Simulation summary

1. tetragonal Ti4IrAg (P4/mmm): HISS (remark: without LO-TO splitting) highest zone-center phonon frequency 384 cm-1
2. rhombohedral MgCd2ZnO4 (R3m), +5.4% shear deformation between [0001] and [11-20]: MACE-MPA-0 (machine-learned potential) (remark: without LO-TO splitting) highest zone-center phonon frequency 555 cm-1
3. 1T-TaSe2, uniaxial [1-100] strain of +1%: r²SCAN+D3(BJ) (remark: without LO-TO splitting) highest zone-center phonon frequency 267 cm-1
4. beta-GaS (P63/mmc): SevenNet-0+D3(BJ) (machine-learned potential) (remark: without LO-TO splitting) highest zone-center phonon frequency 332 cm-1; vs measured: highest zone-centre phonon 359 cm⁻¹ (layered hexagonal, Raman spectroscopy)